Calculated properties

## Cs2ZnGe3Se8 [P212121]
HSEsol results
volume: 31 Å³/atom
experiment: volume 30.14 Å³/atom (293 K, diffraction)

## Sc5Sn3 [#193]
optB88-vdW results
volume: 23 Å³/atom
experiment: volume 22.85 Å³/atom (diffraction)

## CsYTe3O8 [#148]
r2SCAN0 results
volume: 17 Å³/atom
experiment: volume 17.48 Å³/atom (298 K, diffraction)

## CrB-type niobium monoboride
LAK results
volume: 12 Å³/atom
experiment: volume 11.39 Å³/atom (diffraction)

## RTP (RTP)
optB86b-vdW results
volume: 14 Å³/atom
experiment: volume 13.91 Å³/atom (293 K, diffraction)

## MnGa4 [#229]
HSE06+D3 results
volume: 17 Å³/atom

## Cu2NiSn [#225]
HSE06+D3 results
volume: 13 Å³/atom
experiment: volume 13.26 Å³/atom (diffraction)

## HgSO4 (mercury(II) sulfate) [#31]
PBE+D3 results
volume: 13 Å³/atom
experiment: volume 12.59 Å³/atom (diffraction)

## CsMnBr3 (cesium manganese tribromide) [#194]
HSEsol results
volume: 32 Å³/atom
experiment: volume 32.76 Å³/atom (diffraction)

## alpha-disodium tetraborate
revTPSS results
volume: 12 Å³/atom
experiment: volume 11.34 Å³/atom (298 K, diffraction)

## CaZn2P2 [#164]
r2SCAN+rVV10 results
volume: 19 Å³/atom
experiment: volume 19.31 Å³/atom (diffraction)

## TaCl4 (tantalum(IV) chloride) [#12]
revPBE results
volume: 41 Å³/atom
experiment: volume 24.57 Å³/atom (diffraction)

## yellow-phase cesium tin triiodide
GGA-PBEsol results
volume: 43 Å³/atom
experiment: volume 43.59 Å³/atom (300 K, diffraction)

## LuCd4O(BO3)3 [#8]
MS2 results
volume: 12 Å³/atom
experiment: volume 11.77 Å³/atom (293 K, diffraction)

## YCl3 [C2/m]
revPBE+D3 results
volume: 30 Å³/atom
experiment: volume 31.05 Å³/atom (diffraction)

## CsCl-type LuIr
PBE0 results
volume: 19 Å³/atom
experiment: volume 18.50 Å³/atom (diffraction)

## Cs2HgSn3Se8 [P212121]
B3LYP results
remark: it relaxed far from the starting structure
volume: 42 Å³/atom
experiment: volume 33.20 Å³/atom (293 K, diffraction)

## Zr2Co [#140]
PET-OMat (a learned potential that was trained on PBE), at its own relaxed structure and not DFT's results
volume: 18 Å³/atom
experiment: volume 18.62 Å³/atom (diffraction)

## α-cadmium(II) sulfate
r2SCANh results
volume: 12 Å³/atom
experiment: volume 12.12 Å³/atom (diffraction)

## K2Te (dipotassium telluride) [#225]
r2SCAN+D4 results
volume: 45 Å³/atom
experiment: volume 46.50 Å³/atom (diffraction)

## Tl2Cu2SnS4 [#72]
r2SCAN+rVV10 results
volume: 22 Å³/atom
experiment: volume 22.58 Å³/atom (175 K, diffraction)

## AgPd(IO3)3 [#2]
revTPSS results
remark: it relaxed far from the starting structure
volume: 16 Å³/atom
experiment: volume 15.61 Å³/atom (173 K, diffraction)

## NdB4 (neodymium tetraboride) [#127]
revPBE results
volume: 11 Å³/atom
experiment: volume 10.56 Å³/atom (diffraction)

## hcp thulium [#194]
BEEF-vdW results
volume: 30 Å³/atom
experiment: volume 30.27 Å³/atom (diffraction)